Computed values

zirconium orthogermanate (No. 115) by DFT-PBE => calculated band gap 1.02 eV
tin(II) selenide, 2D sheet, isotropic in-plane strain of -1% by DFT-PBEsol (remark: doubtful: the k-points may have missed a band edge, or a crossing of bands) => calculated band gap 0.66 eV
ordered In0.5Ga0.5S (No. 187), (0001) biaxial strain, ε = +1.5% by optB88-vdW => calculated band gap 0.44 eV
Cd2ZnCl6, sheet, +2.4% biaxial strain in its plane by PBE+D3 => calculated band gap 3.89 eV
ordered GaP0.4As0.6 (No. 160), under uniaxial strain of +1.5% in the [11-20] direction by PBE+D3(BJ) => calculated band gap 0.74 eV [experiment: unstrained GaP0.4As0.6 (alloy, F-43m): band gap = 1.91 eV (300 K)]
W3SnS7Se (No. 156), at the lattice parameters of W3VS7Se by rev-vdW-DF2 => calculated band gap 0.00 eV
HfTaMoC3 (No. 164), -2.25% axial strain along [11-20] at fixed cross-section by DFT-r2SCAN => calculated band gap 0.00 eV
Ga6AlP2As5 (No. 8), under uniaxial strain of +1% in the [100] direction by HSE06@PBE (remark: doubtful: the k-mesh, or the interpolation on it, may be too coarse) => calculated band gap 1.42 eV